{"compound": "ordered Sn₀.₅Si₂.₅C", "space_group": "Cm", "system": "-3% equibiaxial strain in (001)", "method": "DFT (r2SCAN)", "unit-cell parameter a [Å]": 11.69, "unit-cell parameter b [Å]": 3.449, "lattice parameter c [Å]": 6.301, "crystallographic density D_x [g cm⁻³]": 3.743, "average nearest-neighbour interatomic distance [Å]": 2.018, "smallest first-neighbour distance of silicon [Å]": 1.867}
{"compound": "Ca₂TiRuO₆", "space_group": "I4/m", "method": "DFT (PBEsol)", "lowest zone-centre optic mode frequency (negative when imaginary) [cm⁻¹]": -100.4}
{"compound": "SnGe", "space_group": "F222", "system": "-3.6% biaxial strain in the (100) plane", "method": "GFN1-xTB (tight binding)", "ΔE vs. the undeformed cell [meV atom⁻¹]": 38.10, "mean in-plane stress (negative in compression) [GPa]": -9.048}
{"compound": "CaF₂ (calcium fluoride)", "space_group": "Fm3̄m", "system": "-1.2% equibiaxial strain in (001)", "method": "rev-vdW-DF2", "ΔE vs. the undeformed cell [meV atom⁻¹]": 1.964, "mean in-plane stress (negative in compression) [GPa]": -2.232}
{"compound": "Mg₆S₅Te", "space_group": "P3m1", "method": "DFT (PBE)", "volume per atom [Å^3/atom]": 25}
{"compound": "beta-indium monoselenide", "system": "-4.5% equibiaxial strain in (0001)", "method": "PBE+D3(BJ)", "remark": "without LO-TO splitting", "maximum zone-center phonon frequency (no LO-TO splitting) [cm⁻¹]": 240, "expt.": "unstrained InSe (P63/mmc): highest zone-centre phonon 226.7 cm⁻¹ (single crystal, Raman)"}
{"compound": "Sr₃Co₂O₅Cl₂", "space_group": "I4/mmm", "system": "-1% equibiaxial strain in (001)", "method": "DFT (PBEsol)", "relative change in the (001) interplanar spacing [%]": 1.583}
{"compound": "Hf₂Ti₂C₃N", "space_group": "R3̄m", "system": "+3% [0001] uniaxial strain", "method": "DFT (PBE)", "volume per atom [Å^3/atom]": 11}
{"compound": "SnSi3O8", "space_group": "P3", "method": "DFT (PBEsol)", "remark": "without LO-TO splitting", "maximum zone-center phonon frequency (no LO-TO splitting) [cm⁻¹]": 1189}
{"compound": "NaCaBr₃", "space_group": "Pm3̄m", "method": "DFT (PBEsol)", "volume per atom [Å^3/atom]": 35}
{"compound": "HfTi4N5", "space_group": "Immm", "system": "at 8 GPa", "method": "optB88-vdW", "volume per atom [Å^3/atom]": 10}
{"compound": "Ca2NiH4", "space_group": "Cmmm", "method": "DFT (PBEsol)", "density of electronic states g(E) within roughly 0.4 eV on either side of the Fermi level [states/eV per atom]": 0.299}
{"compound": "Ga₆AlP₂As₅", "space_group": "Cm", "system": "+0.5% [100] uniaxial strain", "method": "DFT (PBE)", "calculated energy band gap [eV]": 0.7}
{"compound": "Fe₅Co₃", "space_group": "C2/m", "system": "-2.4% equibiaxial strain in (001)", "method": "MACE-MPA-0 (machine-learned potential)", "volume per atom [Å^3/atom]": 11}
{"compound": "TaNbTiN₃", "space_group": "P6̄m2", "system": "-1% [112̄0] uniaxial strain", "method": "PET-OMat-S (machine-learned potential)", "ΔE vs. the undeformed cell [meV atom⁻¹]": 1.421, "uniaxial stress (+ tensile, − compressive) [GPa]": -4.502}
{"compound": "FeCu₃", "space_group": "P4/mmm", "method": "DFT (PBE)", "net spin moment [Bohr magnetons per atom]": 0.7}
{"compound": "MgCuP", "space_group": "Pnma", "system": "+1.5% shear strain between [100] and [001]", "method": "DFT (r2SCAN)", "average nearest-neighbour interatomic distance [Å]": 2.455, "smallest first-neighbour distance of phosphorus [Å]": 2.385, "longest P–neighbour distance in the first coordination sphere [Å]": 2.761}
{"compound": "spinel mercury chromium sulfide", "method": "DFT-LDA", "remark": "doubtful: it includes the strain energy of another functional's geometry", "heat of formation [eV/atom]": -0.6}
{"compound": "MgSiN₂ (magnesium silicon nitride)", "space_group": "P3m1", "method": "mBJ", "calculated smallest valence-to-conduction band gap at the same k-point [eV]": 2.434, "expt.": "MgSiN2 (Pna21): smallest direct gap 6.35 eV (film, optical transmittance)"}
{"compound": "Ni4MgPb", "space_group": "P-6m2", "system": "at 10 GPa", "method": "DFT-LDA", "density of electronic states g(E) within roughly 0.2 eV on either side of the Fermi level [states/eV per atom]": 0.620}
{"compound": "NiAs-type NiTe", "space_group": "P63/mmc", "method": "DFT-LDA", "volume per atom [Å^3/atom]": 18, "expt.": "volume 18.45 Å³/atom (diffraction)"}
{"compound": "Zn₄WO₇", "space_group": "F4̄3m", "system": "+2% equibiaxial strain in (111)", "method": "DFT (PBE)", "calculated energy band gap [eV]": 2.7}
{"compound": "fcc nickel", "system": "initial structure: fcc", "method": "DFT (r2SCAN)", "density of electronic states g(E) within roughly 0.2 eV on either side of the Fermi level [states/eV per atom]": 1.285, "mean Fermi velocity ⟨v_F⟩ [10⁵ m/s]": 3.426, "spin polarisation of the electronic states near the Fermi level [%]": -77.57, "Voigt–Reuss–Hill shear modulus [GPa]": 107.0, "Young's modulus (Voigt–Reuss–Hill average) [GPa]": 277.2, "stiffness matrix element C11 [GPa]": 315.8, "expt.": "shear modulus 77 GPa, Young's modulus 215 GPa (fcc), C11 250.8 GPa (single crystal, 298 K)"}
{"compound": "GaAlAsSb", "space_group": "R3m", "method": "PET-OMat-S (machine-learned potential)", "remark": "doubtful: it includes the strain energy of another functional's geometry", "heat of formation [eV/atom]": -0.2}
{"compound": "quartz-type boron phosphate", "space_group": "P3₁21", "method": "B3LYP", "calculated energy band gap [eV]": 9.3}
{"compound": "FeNi2", "space_group": "I4/mmm", "method": "MEAM (force field)", "lowest zone-centre optic mode frequency (negative when imaginary) [cm⁻¹]": 121.6}
{"compound": "LaTaO4", "space_group": "P-4m2", "method": "DFT (PBEsol)", "remark": "without LO-TO splitting", "maximum zone-center phonon frequency (no LO-TO splitting) [cm⁻¹]": 649, "expt.": "LaTaO4 (P21/c): highest zone-centre phonon 832 cm⁻¹ (polycrystal, 97.5% dense, infrared reflectivity fit)"}
{"compound": "Mg₂PI", "space_group": "P3m1", "method": "DFT-LDA", "calculated smallest valence-to-conduction band gap at the same k-point [eV]": 1.917}
{"compound": "BaPbHfZrO₆", "space_group": "Pmmm", "system": "-1% [010] uniaxial strain", "method": "DFT (r2SCAN)", "remark": "doubtful", "electron effective mass [mₑ]": 0.64}
{"compound": "ordered GeTe₀.₅Se₀.₅", "system": "atomically thin sheet, uniaxial Δa/a_0 = +1%, with a the shortest lattice vector", "method": "DFT-LDA", "electron effective mass [mₑ]": 0.12}
{"compound": "GaN (gallium nitride)", "space_group": "P6₃/mmc", "system": "under an applied pressure of 4.5 GPa", "method": "rVV10", "unit-cell parameter a [Å]": 3.206, "lattice parameter c [Å]": 6.392, "crystallographic density D_x [g cm⁻³]": 4.887, "average nearest-neighbour interatomic distance [Å]": 1.851, "smallest first-neighbour distance of nitrogen [Å]": 1.851, "longest N–neighbour distance in the first coordination sphere [Å]": 1.851, "expt.": "GaN (wurtzite, P63mc) at ambient pressure: density 6.095 g/cm³ (300 K)"}
{"compound": "rock-salt strontium sulfide", "method": "DFT (r2SCAN)", "electron effective mass [mₑ]": 0.42}